Simulation summary

At the DFT (r2SCAN) level, MgZr3Zn4 (I4/mmm) shows a volume of 17.9 Å³/atom.

According to DFT (r2SCAN), Ti2CN (P4/mmm) has a volume of 9.8 Å³/atom.

According to DFT (r2SCAN), Mo1 Pd1 Zr2 (Fm-3m, cubic) has a volume of 18.3 Å³/atom.

According to DFT (r2SCAN), Cr1 N2 (P63/mmc, hexagonal) has a volume of 7.8 Å³/atom.

At the DFT (r2SCAN) level, Br4 Cu1 Tl2 (P4/mmm, tetragonal) shows a volume of 34.8 Å³/atom.

Experiment gives Cu3V2O8 (P-1) a volume of 11.98 Å³/atom (diffraction). According to r²SCAN+U, α-Cu3V2O8 (P-1) has a volume of 11.9 Å³/atom.

At the r²SCAN+rVV10 level, BaCaTi2O6 (I4mm) shows a volume of 12.3 Å³/atom.

At the rev-vdW-DF2 level, Sn2 Te3 (R-3m, rhombohedral) shows a volume of 31.7 Å³/atom.

According to r²SCAN+rVV10, SrYCuTe3 (Cmcm) has a volume of 29.4 Å³/atom.

According to DFT (r2SCAN), Ba3Ru2O9 (R-3m) has a volume of 13.8 Å³/atom.

At the DFT (r2SCAN) level, BaPdSb2 (Cmcm) shows a volume of 28.5 Å³/atom.

According to DFT (r2SCAN), L12 Ni3Si has a volume of 10.4 Å³/atom.

At the DFT (r2SCAN) level, Cr2 Ra3 Se6 (R-3c, rhombohedral) shows a volume of 28.6 Å³/atom.

In the lab, DyCl3 (Cmcm) shows a volume of 23.97 Å³/atom (diffraction). According to r²SCAN+rVV10, PuBr3-type DyCl3 has a volume of 23.5 Å³/atom.

Measurements on Ir (Fm-3m) find a volume of 14.15 Å³/atom (diffraction). According to DFT (r2SCAN), Ir has a volume of 14.2 Å³/atom.

At the r²SCAN+rVV10 level, As1 Bi3 Se2 (C2/c, monoclinic) shows a volume of 27.4 Å³/atom.